With PET-OMAD-S (machine-learned potential), we obtain for Mo3InSe3 (space group No. 176) a volume of 21.3 Å³/atom.
With DFT (LDA), we obtain for ordered Sn0.5Ge0.5 (space group No. 186) an energy of formation of 0.05 eV/atom.
With r2SCAN+D3(BJ), we obtain for CuGaBr4 (space group No. 10) (remark: doubtful) a hole mass (harmonic mean over directions) of 1.572 m_e.
Calculations on ZrSiC2 (space group No. 160) with PET-OMAD-S+D3(BJ) (machine-learned potential) yield a bulk modulus of 167 GPa.
Calculations on Ge3Si3N8 (space group Pm) (+0.5% uniaxial strain along [001]) with HSE06@PBE yield a theoretical band gap of 4.65 eV.
With DFT-r2SCAN, we obtain for BiRuFe2O6 (space group R3) (remark: not the ground state; doubtful) a density of states within about 0.2 eV of the Fermi level of 0.614 states/eV per atom, a spin polarisation near the Fermi level of 3.27 % and a largest spin moment on one atom of 3.982 μB.
With DFT-PBEsol, we obtain for NaRhGe3 (space group No. 107) a density of states within about 0.2 eV of the Fermi level of 0.441 states/eV per atom, a Drude plasma energy (mean over directions) of 5.772 eV, a Drude plasma energy (in the basal plane) of 6.228 eV, a Drude plasma energy (along c) of 4.731 eV, a resistivity times mean free path, ρλ (mean over directions) of 11.19 10⁻¹⁶ Ω m² and a resistivity times mean free path, ρλ (in the basal plane) of 9.765 10⁻¹⁶ Ω m².
With MACE-MPA-0 (machine-learned potential), we obtain for TaWMo (space group No. 42) (ε_biax = -3% in the (001) plane) an energy relative to the unstrained cell of 47.50 meV/atom and a mean in-plane stress, positive in tension of -15.79 GPa.
With DFT-PBEsol, we obtain for Al2Hf2O7 (space group No. 12) a volume of 12.0 Å³/atom.
With DFT-PBE, we obtain for AgZn3 (space group P-6m2) (+3.6% biaxial strain in the (0001) plane, other dimensions held) a theoretical band gap of 0.00 eV. When unstrained Ag0.25Zn0.75 (alloy, P63/mmc) is measured, the band gap is 0 eV (a metal, no gap).
Calculations on ZrWO4 (space group No. 13) with CHGNet 0.3.0 (machine-learned potential) yield a volume of 14.4 Å³/atom.
With LAK, we obtain for TiNi2Al (space group No. 225) a volume of 13.0 Å³/atom.
With MACE-MPA-0 (machine-learned potential), we obtain for B2 TiRu (space group Pm-3m) (+1.2% biaxial strain in the (111) plane) a lowest optical phonon at the zone centre (negative if imaginary) of 197.8 cm⁻¹.
With DFT-r2SCAN, we obtain for NbSi6C7 (space group No. 160) (ε_biax = +2% in the (0001) plane) a strain normal to the (0001) plane of -0.566 %.
Calculations on InB3Sb4 (space group No. 215) with vdW-DF-cx yield a bulk modulus of 78 GPa.
With DFT-r2SCAN, we obtain for AlBNP (space group No. 8) (-0.5% axial strain in the [001] direction) a longest distance from B to its first shell of neighbours of 1.959 Å and a mean transverse strain of 0.131 %.
Calculations on Sc3GaAl2N6 (space group No. 38) with DFT-PBEsol yield a mean electron mass of 0.62 m_e.
With PET-OMat-S (machine-learned potential), we obtain for ordered InP0.2Sb0.8 (space group No. 160) (under +2.25% shear between [0001] and [1-100]) an energy relative to the unstrained cell of 0.783 meV/atom and a shear stress of 0.344 GPa.
With DFT-PBE, we obtain for ordered Hf0.25Zr0.25Ti0.5O2 (space group No. 21) ([010] axis strained by +3%, remaining dimensions unchanged) (remark: doubtful) a hole mass (harmonic mean over directions) of 3.399 m_e.
With DFT-r2SCAN, we obtain for ZrPt2NiGe4 (space group No. 6) (+2% axial strain in the [010] direction) a density of states within about 0.2 eV of the Fermi level of 0.472 states/eV per atom.
Calculations on MgTe (space group Fm-3m) (started as rocksalt) with PBE+D3 yield a shear modulus (Hill average) of 34.02 GPa, a Young's modulus (Hill average) of 83.29 GPa, an elastic constant C11 of 99.77 GPa, an elastic constant C12 of 25.59 GPa and an elastic constant C44 of 32.12 GPa.
With PET-OMAD-S (machine-learned potential), we obtain for B3V3N8 (space group No. 174) a shear modulus (Hill average) of 66.28 GPa, a Young's modulus (Hill average) of 180.0 GPa, an elastic constant C11 of 332.5 GPa, an elastic constant C12 of 177.0 GPa, an elastic constant C13 of 156.8 GPa and an elastic constant C33 of 272.4 GPa.
Calculations on an atomically thin sheet of WS2 (+3% uniaxial strain along the shortest lattice vector) with rSCAN yield an ionization energy of 5.90 eV.
With DFT-PBE, we obtain for PbSiO3 (space group No. 221) (ε_biax = -1.6% in the (111) plane) a lowest optical phonon at the zone centre (negative if imaginary) of 130.7 cm⁻¹, a mean electronic relative permittivity of 5.912, a long-wavelength refractive index (mean over directions) of 2.431 and a birefringence (extraordinary less ordinary index) of -0.001. Experiment gives unstrained PbSiO3 (alamosite, P2/c) a size of the birefringence of 0.021 (single crystal, at 589 nm). Experiment gives unstrained PbSiO3 (monoclinic) a refractive index of 1.961 (at 589 nm, anisotropic crystal).
With DFT-PBE, we obtain for an atomically thin sheet of ordered W0.5Mo0.5O3 (+1% uniaxial strain along the shortest lattice vector) (remark: doubtful) an ionization energy of 8.10 eV.
With DFT-PBEsol, we obtain for AuCu5Sn4Bi2 (space group No. 8) (ε_biax = -2.25% in the (001) plane) (remark: doubtful) an energy relative to the unstrained cell of 10.42 meV/atom.
Calculations on WMo5N6 (space group C2/m) (+2% uniaxial strain along [001]) with DFT-PBEsol yield a lattice constant a of 14.63 Å, a lattice constant b of 2.816 Å, a lattice constant c of 5.778 Å, a density of 10.43 g/cm³, a mean distance to the nearest neighbour of 2.167 Å and a shortest distance from W to its first shell of neighbours of 2.162 Å.
Calculations on rutile TiO2 (space group No. 136) (ε_biax = -0.5% in the (001) plane) with DFT (LDA) yield a volume of 10.1 Å³/atom. When unstrained TiO2 (P42/mnm) is measured, the volume is 10.39 Å³/atom (diffraction).
Calculations on W2AlN3 (space group No. 71) (at 4 GPa) with DFT-PBEsol yield a density of states within about 0.2 eV of the Fermi level of 0.254 states/eV per atom.
Calculations on half-Heusler TiCoSb (space group No. 216) (-1.2% axial strain in the [110] direction) with DFT-PBEsol yield an energy relative to the unstrained cell of 1.494 meV/atom and a uniaxial stress, positive in tension of -2.441 GPa.
Calculations on NbTi3O8 (space group No. 21) with DFT-PBE yield a net moment of 0.03 μB/atom.
With BLYP, we obtain for ordered Mg0.5Zn0.5O (space group No. 8) (+4.5% axial strain in the [010] direction) a hole mass (harmonic mean over directions) of 1.049 m_e.